Calculated properties

Task: estimate the MS1 result for ZnInAlSe$_4$ (space group I$\bar{4}$).
Answer: directional harmonic mean hole mass ⟨1/m$_h$*⟩⁻¹ 0.407 mₑ

Task: estimate the GLLB-SC result for SrPb$_2$O$_2$I$_2$ (space group C2/m).
Answer: calculated bandgap 4.25 eV

Task: estimate the DFT (PBEsol) result for Zr$_2$VGa$_3$ (space group R$\bar{3}$m).
Answer: bulk elastic modulus 135 GPa

Q: What does DD-r2SCANH give for GaAl$_5$PAs$_5$ (space group P3m1) (under biaxial strain of +2.4% in the (0001) plane, other dimensions fixed)?
A: The calculated direct gap E$_g$,dir is 2.011 eV.

Q: What does DFT (PBEsol) give for BaSb$_2$Al$_2$O$_7$ (space group R32) (+1.2% uniaxial deformation along [11$\bar{2}$0])?
A: The calculated bandgap is 3.30 eV.

Task: estimate the TM result for ordered MgS$_{0.2}$Se$_{0.8}$ (space group I4/mmm).
Answer: V/N 19.5 Å^3/atom

Q: What does DFT (PBEsol) give for ordered In$_{0.8}$Al$_{0.2}$As$_{0.6}$Sb$_{0.4}$ (space group R3m) (-0.75% (0001) biaxial strain)?
A: The softest optical mode frequency at q = 0 (negative if unstable) is 26.37 1/cm.

Q: What does HSE06 hybrid DFT give for ordered Al$_{0.25}$In$_{0.375}$Ga$_{0.375}$N (space group P3m1) (remark: without LO-TO splitting)?
A: The ω$_{max}$(Γ) is 824 1/cm.

Q: What does rSCAN give for InRh$_2$Si (space group P4/mmm) (lattice fixed to that of MgRh$_2$Si)?
A: The D(E) averaged from about 0.2 eV below to about 0.2 eV above E$_F$ is 0.533 states/eV per atom and the average electron speed at the Fermi level is 3.985 10⁵ m/s.

Q: What does rVV10 give for CaN$_2$Cl$_2$ (space group C2/m) (remark: doubtful)?
A: The directional harmonic mean hole mass ⟨1/m$_h$*⟩⁻¹ is 4.077 mₑ.

Q: What does DFT (PBEsol) give for CaYAu$_2$Ga$_4$ (space group Amm2)?
A: The V/N is 18.8 Å^3/atom.

Task: estimate the r2SCAN meta-GGA result for Ta$_3$TiW$_4$ (space group P4/mmm).
Answer: D(E) averaged from about 0.2 eV below to about 0.2 eV above E$_F$ 0.961 states/eV per atom

Task: estimate the DFT (PBEsol) result for In$_3$GaAl$_2$P$_2$As$_4$ (space group P1).
Answer: m$_e$* 0.06 mₑ

Q: What does DSH give for In2PbCl6 (space group R3)?
A: The calculated bandgap is 4.63 eV.

Task: estimate the DFT (PBEsol) result for V$_2$H (space group C222).
Answer: electrical resistivity at 300 K 15.9 μΩ-cm

Q: What does SevenNet-l3i5 (machine-learned potential) give for ZrAuZn$_4$ (space group P6/mmm)?
A: The V/N is 16.3 Å^3/atom.

Q: What does PBEsol+SOC give for Lu$_2$In (space group P6$_3$/mmc) (lattice fixed to that of Y$_2$In)?
A: The D(E) averaged from about 0.2 eV below to about 0.2 eV above E$_F$ is 1.150 states/eV per atom.

Q: What does DFT (PBEsol) give for BaBi$_2$O$_6$ (space group P$\bar{3}$1m) (remark: doubtful)?
A: The directional harmonic mean hole mass ⟨1/m$_h$*⟩⁻¹ is 3.991 mₑ.

Task: estimate the DFT-LDA result for Lu$_2$NO (space group R$\bar{3}$m).
Answer: V/N 12.4 Å^3/atom

Q: What does DFT (PBEsol) give for ordered Zr$_{0.5}$Hf$_{0.5}$GeSb (space group P4mm)?
A: The bulk elastic modulus is 111 GPa.

Experimentally, unstrained Ru (P63/mmc) has a volume of 13.55 Å³/atom (diffraction).
Q: What does r2SCAN meta-GGA give for Ru (+3% uniaxial deformation along [11$\bar{2}$0])?
A: The V/N is 13.7 Å^3/atom.

Q: What does PET-OMat-S (machine-learned potential) give for GaWCN (space group P3m1)?
A: The ΔH$_f$ is 0.16 eV/atom.

Q: What does PET-OMat-S (machine-learned potential) give for La$_2$CuSbS$_5$ (space group Ima2)?
A: The ΔH$_f$ is -1.32 eV/atom.

Q: What does r2SCAN+D3(BJ) give for GeBiTe3 (space group R-3) (on the lattice of SiBiTe3)?
A: The softest optical mode frequency at q = 0 (negative if unstable) is 29.93 1/cm.